{"formula": "hexagonal NaAgCO3", "sg": "P6_3/mmc", "xc": "DFT (r2SCAN)", "heat of formation [eV per atom]": -1.36}
{"formula": "hexagonal Ti3Co3Ge2Si", "sg": "P-62m", "xc": "DFT (PBEsol)", "heat of formation [eV per atom]": -0.73}
{"formula": "rhombohedral ScInGa2O6", "sg": "R3", "xc": "DFT (PBEsol)", "heat of formation [eV per atom]": -2.27}
{"formula": "orthorhombic TiNiGeSi", "sg": "Pmn2_1", "xc": "DFT (PBE)", "remark": "doubtful: it includes the strain energy of another functional's geometry", "heat of formation [eV per atom]": -0.36}
{"formula": "tetragonal Cs5Sr2Sb3", "sg": "I4/mmm", "xc": "SevenNet-l3i5 (machine-learned potential)", "heat of formation [eV per atom]": -0.59}
{"formula": "trigonal TiSSe", "sg": "P3m1", "xc": "DFT-LDA", "remark": "doubtful: it includes the strain energy of another functional's geometry", "heat of formation [eV per atom]": -1.32}
{"formula": "monoclinic ordered In0.5Al0.5As", "sg": "Cm", "xc": "r2SCAN+D3(BJ)", "remark": "doubtful: it includes the strain energy of another functional's geometry", "heat of formation [eV per atom]": -0.47}
{"formula": "hexagonal boron monoarsenide", "sg": "P6_3/mmc", "xc": "vdW-DF-cx", "heat of formation [eV per atom]": 0.45}
{"formula": "trigonal TaVC", "sg": "P3m1", "xc": "MACE-MPA-0 (machine-learned potential)", "heat of formation [eV per atom]": -0.56}
{"formula": "tetragonal AgTlI2", "sg": "I4/mcm", "xc": "DFT (r2SCAN)", "remark": "doubtful: it includes the strain energy of another functional's geometry", "heat of formation [eV per atom]": -0.63}
{"formula": "monoclinic ordered In0.8Ga0.2As0.6Sb0.4", "sg": "Cm", "xc": "rev-vdW-DF2", "heat of formation [eV per atom]": -0.13}
{"formula": "monoclinic BiSbSeTe2", "sg": "P2/m", "xc": "PET-OMat-S+D3(BJ) (machine-learned potential)", "heat of formation [eV per atom]": -0.25}
{"formula": "Ta2AsP", "sg": "Pc", "xc": "DFT (PBE)", "heat of formation [eV per atom]": -0.73}
{"formula": "cubic ordered Cs0.5Rb0.5SbO3", "sg": "Fm-3m", "xc": "DFT (PBEsol)", "heat of formation [eV per atom]": -1.45}
{"formula": "monoclinic ordered Hf0.5Zr0.5O2", "sg": "P2_1/m", "xc": "SevenNet-l3i5 (machine-learned potential)", "heat of formation [eV per atom]": -3.40}
{"formula": "rock-salt stannous telluride", "sg": "Fm-3m", "xc": "DFT-LDA", "heat of formation [eV per atom]": -0.29, "experiment": "formation enthalpy = -60.67 kJ/mol (298 K, mass spectrometry of the vapour)"}